Formula; Space group; Case; Theory; Remark; Maximum zone-center phonon frequency (no LO-TO splitting) [cm^-1]; expt.
NbO₆Sc₂Sr; Pmc2₁; -; MACE-MPA-0 (machine-learned potential); without LO-TO splitting; 636; -
ordered InSb₀.₂₅As₀.₇₅; P-43m; -; BLYP; "doubtful; without LO-TO splitting"; 174; -
SrMgBr4; P4/mmm; -; DFT-PBE; "doubtful; without LO-TO splitting"; 190; -
Al₃LaPt; I4mm; -; DFT-PBEsol; without LO-TO splitting; 349; -
Cu₂GaO₄Sc; P-3m1; -; DFT-PBEsol; without LO-TO splitting; 744; -
La3SiI5; P-1; -; PET-OMAD-S (machine-learned potential); without LO-TO splitting; 556; -
O3-NaO₂Ti; -; -; DFT-PBEsol; without LO-TO splitting; 595; -
IrNi₃Si₂; P-3m1; -; SevenNet-0 (machine-learned potential); without LO-TO splitting; 373; -
Ga₂Th; P6/mmm; (0001) plane strained biaxially by +1.5%; DFT-r2SCAN; without LO-TO splitting; 247; -
La₈Te; P-62m; -; PET-OMAD-S (machine-learned potential); without LO-TO splitting; 134; -
willemite-II silicon nitride; -; -; DFT-PBE; without LO-TO splitting; 906; Si3N4 (P63/m): highest zone-centre phonon = 1047 cm⁻¹ (Raman)
β-N₂SZr₂; -; -; DFT-PBEsol; without LO-TO splitting; 630; -
AlCuSSe; R3m; -; PET-MAD-S 1.6 (machine-learned potential); without LO-TO splitting; 518; -
PtCuAl2; P2/m; -; EAM (force field); "doubtful: it relaxed to a cell whose proportions differ from the given one's by over 8%; without LO-TO splitting"; 349; -
boron nitride; P-6m2; uniaxial strain ε = +0.5% along [11-20]; rev-vdW-DF2; without LO-TO splitting; 1338; unstrained BN (hexagonal, AA' stacking, P63/mmc): highest zone-centre phonon = 1366 cm⁻¹ (Raman spectroscopy)
Al₃N₈V₃; P-6; -; PET-OMat-S (machine-learned potential); without LO-TO splitting; 915; -
GeO₃Ti; P4mm; -; DFT-PBE; without LO-TO splitting; 838; -
AlInO₃; P6₃/mmc; under 3 GPa pressure; DFT-PBEsol; without LO-TO splitting; 778; -
Nb₅S₄; I4/m; -; GFN1-xTB (tight binding); without LO-TO splitting; 220; -
ordered Sn₀.₁Ge₀.₉; Imm2; -; GFN1-xTB (tight binding); without LO-TO splitting; 239; -
AuCoIn₂; Cmmm; -; PET-OMat-S (machine-learned potential); without LO-TO splitting; 212; -
MoSTe; R3m; (0001) plane strained biaxially by +3%; PET-OMAD-S+D3(BJ) (machine-learned potential); without LO-TO splitting; 399; -
LiNb₂O₅; Cmmm; -; MACE-MPA-0 (machine-learned potential); without LO-TO splitting; 590; -
GeN₈Si₃Sn₂; C2; -; PET-OMat-S (machine-learned potential); without LO-TO splitting; 874; -
K₂NbO₆Ta; Fm-3m; -; DFT-r2SCAN; without LO-TO splitting; 911; -
fluorite-type lutetium dihydride; -; -; DFT-PBEsol; without LO-TO splitting; 1208; highest zone-centre phonon = 1200 cm⁻¹ (powder, Raman spectroscopy)
rock-salt KCl; Fm-3m; -; MACE-MPA-0 (machine-learned potential); without LO-TO splitting; 125; highest zone-centre phonon = 145.4 cm⁻¹
As₂MgNa₂Zn; P-4m2; -; DFT (LDA); without LO-TO splitting; 313; -
AsCdISr; Pmm2; -; SevenNet-l3i5+D3(BJ) (machine-learned potential); "doubtful: it relaxed to a cell whose proportions differ from the given one's by over 8%; without LO-TO splitting"; 212; -
SrCaTiSnO6; Pmm2; -; MACE-MPA-0 (machine-learned potential); without LO-TO splitting; 760; -
GaSbSeTe₂; -; two-dimensional crystal; MACE-MPA-0 (machine-learned potential); without LO-TO splitting; 181; -
SnSi3C4; P-43m; -3.6% uniaxial strain along [111]; DFT (LDA); without LO-TO splitting; 825; -